DFT results

InTeI in C2/m, No. 12, iodine-site bromine (Br_I), 1 out of 12
functional: r2SCANh
calculated widest gap near the Fermi level: 1.954 eV
calculated gap between filled and empty levels: 1.954 eV

CsPb2Cl5(100) slab in Immm, No. 71, d_slab = 10.8 Å
functional: r²SCAN
ionization energy: 6.37 eV

V3AgS6 in R-3, No. 148
functional: PET-OMat-S (machine-learned potential)
shear modulus (Hill average): 18.26 GPa
Young's modulus (Hill average): 48.26 GPa
elastic constant C11: 113.5 GPa
elastic constant C12: 9.34 GPa
elastic constant C13: 31.30 GPa
elastic constant C33: 51.29 GPa

Zr2WSi2(100) slab in P4/mbm, No. 127, d_slab = 13.3 Å
functional: HSE06
work function: 3.93 eV

LaY3O6 in R3, No. 146
functional: HSE06
calculated widest gap near the Fermi level: 5.732 eV
calculated gap between filled and empty levels: 5.732 eV

PdZrMoSe6 in Cm
functional: r2SCAN+D3(BJ)
density of states within about 0.2 eV of the Fermi level: 0.230 states/eV per atom

V7Pt(100) slab in I4/mmm, No. 139, d_slab = 6.3 Å
functional: r2SCAN+SOC
density of states within about 0.2 eV of the Fermi level: 1.297 states/eV per atom

PtCuAl in P-3m1, No. 164, neutral aluminum monovacancy (V_Al), cell size N_atoms = 36
functional: r²SCAN
density of states within about 0.4 eV of the Fermi level: 0.330 states/eV per atom

orthorhombic ZnGeN2 in Pna21, No. 33
functional: vdW-DF-cx
calculated band gap: 1.92 eV
expt.: band gap = 3.42 eV (powder)

TaVCuPtPd12 in Immm, No. 71
functional: r2SCAN+SOC
calculated band gap: 0.00 eV

Pd2AgCuIn(11-20) slab in R3m, No. 160, d_slab = 8.7 Å
functional: r2SCAN+rVV10
remark: doubtful: it includes the strain energy of another functional's geometry
surface energy: 0.91 J/m²

chalcopyrite ZnSiAs2, silicon-site iridium (Ir_Si), 1 out of 8
functional: PBEsol
remark: doubtful
substitution energy: 1.58 eV

HoAu2Si2 in I4/mmm, No. 139
functional: PBEsol
density of states within about 0.2 eV of the Fermi level: 1.274 states/eV per atom
spin polarisation near the Fermi level: -79.84 %
largest spin moment on one atom: 3.565 μB

MgCdZn4Te6 in P1, No. 1, neutral hydrogen interstitial (H_i), 36-atom cell, chemical potentials of the pure elements
functional: HSE06
remark: doubtful: it includes the strain energy of another functional's geometry
formation energy: 2.27 eV

MgZr3Co2(110) slab in P4/mmm, No. 123, d_slab = 8.6 Å
functional: PBEsol
work function: 3.74 eV

Tl2HgSnTe4(100) slab in I-42m, No. 121, d_slab = 16.8 Å
functional: optB88-vdW
ionization energy: 5.30 eV

CdInPSe(11-20) slab in R3m, No. 160, d_slab = 8.4 Å
functional: r²SCAN
ionization energy: 5.74 eV

Pt2Sn3 in R-3c
functional: r2SCAN+SOC
density of states within about 0.4 eV of the Fermi level: 0.382 states/eV per atom

InAl7N8 in Cm, No. 8, neutral aluminum monovacancy (V_Al) (site 1 of 5), 32-atom cell, chemical potentials of the pure elements
functional: SevenNet-l3i5 (machine-learned potential)
formation energy: 8.82 eV

CaSn2Se3 in C2/m, Cu substituting for Ca, 1 in 5
functional: PBEsol
remark: doubtful: the result may have an error that comes from the set-up or the analysis
mean distance from the doped site to its 6 nearest neighbours: 2.854 Å

Hg3Zn3S4Se2 in Cm, No. 8, neutral selenium monovacancy (V_Se) (next to 4 Hg), cell size N_atoms = 36
functional: HISS+SOC
calculated widest gap near the Fermi level: 2.327 eV
calculated gap between filled and empty levels: 2.327 eV

AcCN2F in P21/m, No. 11, carbon-site germanium (Ge_C), 1 out of 6
functional: HSE06
substitution energy: 3.54 eV

HfTaAu in P4/nmm, (100) surface, 8.6 Å film
functional: PBEsol
density of states within about 0.2 eV of the Fermi level: 0.826 states/eV per atom

Hf2Mo2C3(001) slab in C2/m, No. 12, d_slab = 5.2 Å
functional: HSE06
remark: doubtful: it includes the strain energy of another functional's geometry
surface energy: 2.48 J/m²